First-principles data

| formula | symmetry | case | functional | result | measured |
|---|---|---|---|---|---|
| tetragonal silver niobate | P4mm | - | HSE06 | computed minimum direct band gap 3.201 eV; median of the energy distribution of optical transitions 7.942 eV | AgNbO3 (Pbcm): band gap = 2.8 eV (polycrystal, UV-vis absorption) |
| monoclinic Au2N2C2SO | Pm | constrained to the Ag2N2C2SO lattice | DD-r2SCANH | computed minimum direct band gap 3.990 eV | - |
| monoclinic Na2YBiTe3Se | Pm | (010) biaxial strain, ε = -1% | HISS | computed minimum direct band gap 2.462 eV | - |
| orthorhombic RbTe | Pbam | - | revPBE0 | computed minimum direct band gap 2.459 eV | - |